compound & symmetry & case & measured & method & V/N [Å^3/atom] \\
\hline
rhombohedral V2AlGaO6 & R3, #146 & - & - & PET-OMat-S (machine-learned potential) & 10 \\
rhombohedral B2AsSb & R3m, #160 & - & - & DFT-PBEsol & 16 \\
tetragonal NaBiHf2O6 & P4/mmm, #123 & 10 GPa & - & DFT-PBEsol & 13 \\
trigonal ordered Sn0.25Si0.25Ge0.5 & P3m1, #156 & +1% (0001) biaxial strain & - & DFT-PBE & 26 \\
tetragonal BaSrZr2O6 & P4/mmm, #123 & +1.5% (001) biaxial strain & - & DFT-PBE & 15 \\
hexagonal VNb5N6 & P-6m2, #187 & +2% (11-20) biaxial strain & - & DFT-PBE & 11 \\
fcc titanium & - & - & Ti (P63/mmc): volume 17.66 Å³/atom (diffraction) & EAM (force field) & 18 \\
protoenstatite (magnesium metasilicate) & - & -1.2% (001) biaxial strain & unstrained MgSiO3 (Pbcn): volume 10.75 Å³/atom (diffraction) & DFT (LDA) & 10 \\